Simulation summary

| compound | symmetry | case | theory | calculated smallest direct gap [eV] | measured |
|---|---|---|---|---|---|
| Al₂NP(112̄0) slab | P3m1 | 6.9 Å film | HSE | 2.399 | - |
| GaInScN₃(112̄0) slab | P3m1 | 9.5 Å film | r²SCAN | 0.225 | - |
| orthorhombic germanium selenide | - | two-dimensional structure, 2 layers | HSE06@PBE | 1.616 | GeSe (Pnma): smallest direct gap = 1.52 eV (nanostructure, 4 layers, diffuse reflectance) |
| Sb₂S₃ (antimony trisulfide) | R3̄m | - | PBE+D3(BJ) | 0.206 | Sb2S3 (Pnma): smallest direct gap = 1.72 eV (single crystal, optical absorption) |
| Ag₂CO₃ (silver carbonate) | P2₁/m | (001) facet, 4.9 Å film | GGA-PBE | 1.866 | - |
| GeSiO₄(110) slab | I4₁md | 4.3 Å film | HSE06@PBE | 4.891 | - |
| wurtzite aluminum nitride(112̄0) slab | - | 4.7 Å film | HSE06@PBE | 3.234 | bulk AlN (wurtzite, P63mc): band gap = 6.28 eV (300 K) |
| ZrAsBr | P3m1 | - | DFT-LDA | 1.544 | - |